| Crystal | Space group | Case | Theory | Volume [Å³ per atom] | experiment |
|---|---|---|---|---|---|
| Cs3NiO6 | P-1 | - | r2SCAN+U | 26.6 | - |
| lithium strontium hydride | P63/mmc | - | r²SCAN | 11.0 | - |
| Co9Ni | R-3m | - | r²SCAN | 10.8 | - |
| B4Ir9La2Pb3 | P6/mmm | - | r²SCAN | 16.4 | - |
| HgMgSiTe4 | I-4 | spin polarization neglected | r²SCAN | 33.0 | - |
| Au5PrZn | I-4m2 | - | r²SCAN | 19.4 | - |
| BiSbTe3 | R3m | - | r2SCAN+D3 | 33.9 | - |
| As2K2Ni | Cmcm | - | r2SCAN+rVV10 | 25.7 | volume = 26.32 Å³/atom (diffraction) |
| CuF6H2Mn | P21/c | - | r2SCAN+U | 11.8 | - |
| CsCu3Se2 | P-3m1 | - | PBE | 31.0 | - |
| As2CrO7 | P1 | - | r2SCANh | 11.8 | - |
| chalcopyrite CuInSe2 | I-42d | - | HSEsol | 24.0 | volume = 24.29 Å³/atom (diffraction) |